First-principles data

Q: What does DFT (PBEsol) give for TaRu2Al5 [I4/mmm] (at p = 6 GPa)?
A: The second-order elastic constant C33 is 234.3 GPa, the second-order elastic constant C44 is 113.6 GPa, the isotropic Poisson ratio (VRH) is 0.269, the aggregate compressional wave velocity VP is 6.322 km/s, the transverse sound velocity vt of the polycrystalline aggregate is 3.555 km/s and the Debye temperature derived from elastic moduli is 486.3 K.

Experimentally, UB12 (Fm-3m) has a volume of 8.01 Å³/atom (diffraction).
Task: estimate the SevenNet-0 (machine-learned potential) result for UB12 [Fm-3m].
Answer: mean atomic volume 8.0 Å³ per atom

Task: estimate the DFT-LDA result for ordered Mg0.2Hg0.8Se0.2Te0.8 [R3m] (using the MgCd4SeTe4 cell parameters).
Answer: calculated Eg 0.00 eV

Q: What does HISS give for PdNi4Cu4In3 [P3m1] (at 3 GPa)?
A: The mean atomic volume is 13.3 Å³ per atom.

Task: estimate the DFT (PBEsol) result for RbK2Cu3P2 [R-3m].
Answer: hole effective mass mh* harmonically averaged over directions 0.742 mₑ, Voigt–Reuss–Hill shear modulus 15.37 GPa, isotropic Young's modulus in the Voigt–Reuss–Hill (VRH) scheme 39.33 GPa, second-order elastic constant C11 49.59 GPa and second-order elastic constant C12 14.03 GPa

Q: What does DFT (PBEsol) give for MnPd2Pt9 [P4/mmm]?
A: The mean atomic volume is 14.7 Å³ per atom.

In the lab, SrRuO3 (Pnma) shows a saturation moment per atom of 0.32 μB.
Q: What does DFT (PBEsol) give for SrRuO3 [I4/mcm]?
A: The net spin moment is 0.32 μB/atom.

Q: What does DFT-LDA give for K5AgO2Se [P4/mmm] (ε_[001] = -2%, uniaxial) (remark: doubtful)?
A: The hole effective mass mh* harmonically averaged over directions is 1.945 mₑ.

Task: estimate the AM05 result for HgCd3S4 [R3m] (on the lattice of HgZn3S4).
Answer: conduction-band effective mass 0.12 mₑ

Q: What does PET-OMat-S+D3(BJ) (machine-learned potential) give for CsKTeF6 [P312]?
A: The mean atomic volume is 23.8 Å³ per atom.

Q: What does WC give for Co2Pt3Pd2 [C2/m] (ferromagnetic)?
A: The calculated Eg is 0.00 eV.

Q: What does PET-OMAD-S (machine-learned potential) give for LiIn2Te3I [Cm]?
A: The bulk modulus K is 16 GPa.

Experimentally, Ti3Pd5 (tetragonal tP8, P4/mmm) at ambient pressure has a = 3.263, c = 11.436 Å.
Q: What does DFT (r2SCAN) give for Ti3Pd5 [P4/mmm] (at p = 15 GPa)?
A: The a-axis lattice constant is 3.196 angstrom, the length of lattice vector c is 11.20 angstrom, the volumetric mass density is 9.814 g/cm³, the mean nearest-neighbour distance is 2.604 angstrom, the minimum first-shell distance around Ti is 2.557 angstrom and the maximum distance from Ti to its first-shell neighbors is 3.196 angstrom.

Q: What does hybrid DFT (HSE06) give for NiAs-type BaO [P63/mmc] (at 4 GPa)?
A: The ΔV/V0 is -4.766 %.

In experiments on GeS (Pnma), the volume is 20.48 Å³/atom (diffraction).
Q: What does rev-vdW-DF2 give for orthorhombic GeS [Pnma]?
A: The mean atomic volume is 20.9 Å³ per atom.

Measurements on Pb3O4 (P42/mbc) find a refractive index of 2.42 (at 671 nm, mineralogical index in lithium light).
Q: What does B3PW91 give for Pb3O4 [Pbam]?
A: The threshold energy for strong absorption (10 per micrometer) is 3.496 eV, the reflectance R at λ = 589 nm is 17.40 %, the n at 589 nm is 2.431, the extinction coefficient at 589 nm is 0.000, the n at 193 nm is 2.636 and the extinction coefficient at 193 nm is 1.331.